According to PBE, CrNbF6 (I4/mmm) (+4.5% biaxial strain in the (001) plane) has a largest on-site spin moment of 3.752 μB, an energy relative to the unstrained structure of 41.04 meV per atom and a mean in-plane stress σ$_{∥}$ (positive = tensile) of 7.061 GPa.
According to PBE+U, rhombohedral cesium manganese tungsten oxide (Cs$_{2}$MnW$_{3}$O$_{12}$) (R$\bar{3}$m) has a largest on-site spin moment of 3.010 μB.
According to PBE+U, monoclinic sodium vanadium fluoride (NaVF$_{4}$) (P2$_{1}$/c) has a largest on-site spin moment of 1.900 μB.
At the PBEsol level, orthorhombic copper iron tin sulphide (Cu$_{2}$FeSnS$_{4}$) (Fmm2) shows a largest on-site spin moment of 2.998 μB.
According to r2SCAN, Cs3CeF6 (Fm-3m) has a largest on-site spin moment of 0.929 μB.
According to PBE+U, monoclinic Ca$_{3}$MnO$_{4}$F (Cc) has a largest on-site spin moment of 3.740 μB.
According to PW91, Gd2CuO4 (I4/mmm) has a largest on-site spin moment of 6.886 μB.
At the PBE level, cubic manganese nickel arsenide (Mn$_{6}$Ni$_{16}$As$_{7}$) (Fm$\bar{3}$m) shows a largest on-site spin moment of 3.670 μB.
According to PBE, trigonal lanthanum nickel phosphide (La$_{2}$Ni$_{12}$P$_{7}$) (P$\bar{3}$) has a largest on-site spin moment of 0.000 μB.
According to PBE+U, tetragonal barium manganese antimonide (BaMnSb$_{2}$) (I4/mmm) (biaxially strained by +1% in the (001) plane) has a largest on-site spin moment of 4.395 μB. Experiment gives BaMnSb2 (I4/mmm) an ordered moment of 3.95 μB (for Mn, at 4 K, by neutron diffraction, on a single crystal).
At the HSE06 level, a two-dimensional crystal of ruthenium iron bromide (RuFeBr$_{6}$) (isotropic in-plane strain of -0.8%) (remark: doubtful) shows a largest on-site spin moment of 3.992 μB.
According to PW91, cubic intermetallic TmAu (Pm$\bar{3}$m) (lattice fixed to that of TmHg) has a largest on-site spin moment of 1.310 μB.